Fe2VSe3 [P21/m]; r2SCAN+rVV10; barrier to sliding 2.97 meV/Å²; barrier to sliding, at the harder gap if there are two 2.97 meV/Å²
orthorhombic AuSi [Cmcm, #63]; r2SCAN+rVV10; bulk modulus 63 GPa
triclinic Pd4Cu5Sb [P-1, #2]; r²SCAN; volume 14 Å³/atom
orthorhombic Pr3Ru2Ge2 [Pbcm, #57]; r²SCAN; volume 23 Å³/atom
tetragonal BaMgGe [P4/nmm, #129]; r2SCAN+rVV10; volume 28 Å³/atom [experiment: volume = 28.42 Å³/atom (diffraction)]
monoclinic Zn2P2S6 [C2/m, #12]; HSE06+D3; theoretical least direct gap 3.52 eV; density 3.38 g/cm³; energy above competing phases -20 meV/atom [experiment: density = 3.207 g/cm³ (monoclinic, calculated from lattice parameters, X-ray)]
monoclinic Ba2Zn2(PO4)2(SeO3) [P21/c, #14]; r²SCAN; formation energy -2.4 eV/atom
tetragonal MgGa2Te4 (211) [I-4, #82]; r2SCAN+rVV10; surface energy 0.5 J/m2
tetragonal CuMg15S16 [I4/mmm, #139]; r2SCANh; largest atomic moment 0.49 μB; magnetisation 0.00 T; lead of parallel spins over the best other order -1 meV per magnetic atom
monoclinic Zn2InBi5 (20-1) [Cm, #8]; RPBE (remark: relaxed again to a volume 9% larger than its try's); adsorption energy of H by RPBE 0.42 eV
D03 FeCo3, neutral Co vacancy defect; r²SCAN; change of the net moment by a vacancy -1.94 μB
tetragonal CuMg2BS4 [I-4, #82]; DD-r2SCANH with spin-orbit coupling; theoretical band gap 3.7 eV